First-principles data

We ran B1WC on Zn2HgCdSe4 (No. 8) (ε_[100] = +2%, uniaxial) and found that its calculated smallest valence-to-conduction band gap at the same k-point is 1.159 eV.
We ran DD-RSH-CAM on calcium magnesium oxide (No. 59) and found that its calculated smallest valence-to-conduction band gap at the same k-point is 7.588 eV.
We ran rVV10 on Bi2Pb3S6 (No. 166) (with the lattice vectors of Pb3Bi2Se6) and found that its calculated smallest valence-to-conduction band gap at the same k-point is 0.778 eV.
When KBrCl2 (No. 194) is calculated with mTASK, the calculated smallest valence-to-conduction band gap at the same k-point is 3.579 eV.
We ran r²SCAN+D3(BJ) on 8H-zinc(II) sulfide and found that its calculated smallest valence-to-conduction band gap at the same k-point is 2.792 eV. Experimentally, it has a band gap of 3.83 eV (8H).
When carbon dioxide (No. 5) (-3% biaxial strain parallel to (001), zero out-of-plane strain) is calculated with DD-r²SCANH, the calculated smallest valence-to-conduction band gap at the same k-point is 12.92 eV.
When AlGaBaSe4 (No. 125) (+1.5% biaxial strain parallel to (001), zero out-of-plane strain) is calculated with rev-vdW-DF2, the calculated smallest valence-to-conduction band gap at the same k-point is 1.977 eV.
We ran DFT (LDA) on α-VBiPbO5 and found that its calculated smallest valence-to-conduction band gap at the same k-point is 2.754 eV.
We ran PBEsol+D3 on ZnMgO2 (No. 123) (at 5 gigapascals) and found that its calculated smallest valence-to-conduction band gap at the same k-point is 3.249 eV. As measured, ZnMgO2 (alloy, P63mc) has a band gap of 4.5 eV (film).
When half-Heusler PdScSb (No. 216) is calculated with hybrid DFT (HSE06), the calculated smallest valence-to-conduction band gap at the same k-point is 1.481 eV.
When Bi2OS2 (No. 129) (strained +2.25% in shear between [001] and [100]) is calculated with r²SCAN+D3(BJ), the calculated smallest valence-to-conduction band gap at the same k-point is 1.076 eV. Measurements on unstrained Bi2OS2 (tetragonal layered, CeOBiS2 type, P4/nmm) find a band gap of 0.99 eV (powder, diffuse reflectance).
When TiSn2S2Se4 (No. 156) is calculated with HISS, the calculated smallest valence-to-conduction band gap at the same k-point is 1.378 eV.
We ran r²SCAN+SOC on GaFrTe2 (No. 194) (remark: doubtful: the gap is so narrow that the bands may be crossed or inverted) and found that its calculated smallest valence-to-conduction band gap at the same k-point is 0.446 eV.
When Ba2SeH2 (No. 139) (with the lattice vectors of Sr2SeH2) is calculated with hybrid DFT (HSE06), the calculated smallest valence-to-conduction band gap at the same k-point is 2.921 eV.
We ran DFT (r2SCAN) on BaTeWO6 (No. 143) and found that its calculated smallest valence-to-conduction band gap at the same k-point is 3.638 eV.
When HgCd5Se6 (No. 157) is calculated with hybrid DFT (HSE06), the calculated smallest valence-to-conduction band gap at the same k-point is 1.274 eV.
When CdHgZn2Te4 (I-4) is calculated with evGW0@PBEsol, the calculated smallest valence-to-conduction band gap at the same k-point is 1.232 eV.
When InGa2Al2P5 (Cm) is calculated with GW (G₀W₀@HSE06), the calculated smallest valence-to-conduction band gap at the same k-point is 2.467 eV.
We ran GW (G₀W₀@PBEsol) on CN2OS2 (No. 19) (at 4 gigapascals) and found that its calculated smallest valence-to-conduction band gap at the same k-point is 4.048 eV.
We ran ωB97X on LiZnP (F-43m) (at 12 GPa) and found that its calculated smallest valence-to-conduction band gap at the same k-point is 8.060 eV.
We ran PBE0 on Ca4OS3 (No. 31) (strained +3.6% in shear between [100] and [010]) and found that its calculated smallest valence-to-conduction band gap at the same k-point is 4.581 eV, its strain energy per atom is 0.429 meV atom⁻¹ and its shearing stress (τ) is 0.152 GPa.
We ran HISS+SOC on LuKO2 (No. 194) and found that its calculated smallest valence-to-conduction band gap at the same k-point is 6.258 eV.
When Mg6SeS5 (P-62m) is calculated with mBJ, the calculated smallest valence-to-conduction band gap at the same k-point is 4.341 eV.
We ran DFT-PBEsol on PbSnAg2Br6 (No. 8) ((001) in-plane biaxial strain of -1%) and found that its calculated smallest valence-to-conduction band gap at the same k-point is 2.310 eV.